DFT results

HfTiSiGeO8 (I-4m2) / r2SCAN (remark: doubtful: it includes the strain energy of another functional's geometry) / ΔH_mix relative to HfTiSi2O8 (I-4m2) and HfTiGe2O8 (I-4m2) -5.423 meV per atom
CMo2NTi2 (I-4m2) / PET-OMAD-S (machine-learned potential) / frequency of the lowest Γ-point optical mode (negative values denote imaginary frequencies) 133.4 cm⁻¹
NbSSe (R3m), ultrathin sheet, 2 layers / PBE (remark: doubtful) / work function Φ 5.63 eV
In4Se3S (Cm), sheet, 1 layer / PBE+D3(BJ) (remark: doubtful) / VBM depth below vacuum 6.04 eV
(001)-oriented HfO4Zr surface (P-421m), 19.3 Å film / PBEsol / EA 2.07 eV
(001)-oriented rock salt NTi surface (Fm-3m), 10.6 Å film / rev-vdW-DF2 (remark: doubtful: it includes the strain energy of another functional's geometry) / surface energy σ 1.69 J m-2
B19 IrMo / r2SCAN / unit-cell edge length a 4.437 Å / unit-cell parameter b 2.762 Å / length of lattice vector c 4.828 Å / volumetric mass density 16.18 g/cm3 / average nearest-neighbor distance ⟨dNN⟩ 2.717 Å / shortest interatomic distance 2.717 Å [lab value: a = 4.429, b = 2.752, c = 4.804 Å (polycrystal, X-ray powder diffraction, on the paper's own axes)]
Co2Ni (P-3m1) / MEAM (force field) / bulk modulus B0 207 GPa